Within HSEsol, HfAuAl (space group Amm2, orthorhombic) is found to have a calculated energy band gap of 0.00 eV.

Within r²SCAN, Na2YScSe4 (space group P2/m, monoclinic) (remark: doubtful) is found to have an electron effective mass m* of 0.66 m_e.

Within GGA-PBEsol, TaNiGe (space group Pnma) is found to have a density of electronic states g(E) within roughly 0.4 eV on either side of the Fermi level of 0.546 states/eV per atom.

GaAl3N3P (space group Amm2, orthorhombic) was studied in vdW-DF2, where its G_VRH equals 86.14 GPa, its Young's modulus (Voigt–Reuss–Hill average) equals 211.0 GPa, its Poisson's ratio (Voigt–Reuss–Hill average) equals 0.225, its Vickers hardness (empirical model) equals 13.01 GPa, its longitudinal wave speed cL in a polycrystal equals 8.426 km s⁻¹ and its transverse sound velocity vt of the polycrystalline aggregate equals 5.019 km s⁻¹.

Within GLLB-SC, Sn2PtSe6 (space group P-31m, trigonal) ((0001) plane strained biaxially by +0.75%) is found to have a calculated minimum direct band gap of 1.577 eV.

Within LDA, FeCoS2 (space group P-4m2, tetragonal) (remark: without LO-TO splitting) is found to have a maximum zone-center phonon frequency (no LO-TO splitting) of 440 cm-1.

In3Al2AsSb4 (space group R3m, rhombohedral) (P = 1.5 GPa) was studied in r²SCAN (remark: without LO-TO splitting), where its maximum zone-center phonon frequency (no LO-TO splitting) equals 361 cm-1.

Within HSE, CoCuPd8 (space group Cmmm) is found to have a mean atomic volume of 14.5 Å³ per atom.

Within OFR2, CdY2ScC (space group P4/mmm, tetragonal) is found to have a mean atomic volume of 21.8 Å³ per atom.

InGa3AlSb5 (space group Imm2, orthorhombic) was studied in r2SCAN+D4, where its calculated minimum direct band gap equals 0.507 eV.

Within MACE-MPA-0 (machine-learned potential), MnZnSe2 (space group R-3m, rhombohedral) (remark: not the ground state) is found to have an elastic stiffness coefficient c44 of 25.27 GPa, a Poisson's ratio (Voigt–Reuss–Hill average) of 0.326, a longitudinal wave speed cL in a polycrystal of 4.320 km s⁻¹, a transverse sound velocity vt of the polycrystalline aggregate of 2.196 km s⁻¹ and a Debye temperature from elastic constants of 270.5 K.

Within AM05, orthorhombic platinum monosilicide (space group Pnma, orthorhombic) (remark: doubtful: it includes the strain energy of another functional's geometry) is found to have a formation energy of -0.75 eV per atom. When it is measured, the formation enthalpy is -120 kJ/mol (298.15 K).

Within OFR2, GaAlSSe2 (space group Cc, monoclinic) is found to have an electron effective mass m* of 0.25 m_e.

AgCd2GaSe2S2 (space group Fmm2, orthorhombic) was studied in HISS, where its calculated energy band gap equals 2.22 eV.

Hf3SSeTe4 (space group P3m1, trigonal) was studied in rev-vdW-DF2, where its mean atomic volume equals 28.3 Å³ per atom.

ZrRhPdAl (space group I-4m2, tetragonal) was studied in MS1 (remark: doubtful: it includes the strain energy of another functional's geometry), where its formation energy equals -0.95 eV per atom.

Within r²SCAN, Cs3SO4H (space group P-43m) (on the lattice of Cs3SO4F) is found to have a softest optical mode frequency at q = 0 (negative if unstable) of -37.74 cm-1.

Within AM05, Ti4RhPd (space group P4/mmm) (-1% biaxial strain in the (001) plane) is found to have a density of electronic states g(E) within roughly 0.2 eV on either side of the Fermi level of 0.692 states/eV per atom, an energy relative to the unstrained structure of 1.842 meV per atom and a mean in-plane stress σ∥ (positive = tensile) of -1.975 GPa.

Within r2SCAN+rVV10, TiIrCoGe (space group I-4m2, tetragonal) (-1% uniaxial strain parallel to [001]) is found to have a mean atomic volume of 13.1 Å³ per atom.

Within BEEF-vdW, Al6MoWCo4 (space group I4/mmm) (remark: doubtful; without LO-TO splitting) is found to have a maximum zone-center phonon frequency (no LO-TO splitting) of 383 cm-1.

Within r²SCAN, In2GaP3 (space group P3m1, trigonal) ((0001) plane strained biaxially by -0.75%) is found to have a unit cell dimension a of 4.037 Å, a c of 10.04 Å, a D_calc of 4.596 g/cm3, a mean nearest-neighbour (NN) spacing of 2.447 Å, a d_min(Ga–first shell) of 2.354 Å and a maximum first-shell Ga–neighbour separation r_max of 2.441 Å.

δ-gallium monoselenide (uniaxially strained by +2% along [11-20], zero transverse strain) was studied in r2SCAN+D3(BJ), where its softest optical mode frequency at q = 0 (negative if unstable) equals 11.64 cm-1.

Rb4AuBr2Cl (space group P2/m) was studied in LDA (remark: doubtful), where its harmonic mean of the directional hole effective masses equals 1.454 m_e.

Within TASK, Y6InBiO2 (space group Fm-3m, cubic) (+0.5% uniaxial strain parallel to [110]) is found to have a density of electronic states g(E) within roughly 0.2 eV on either side of the Fermi level of 0.849 states/eV per atom.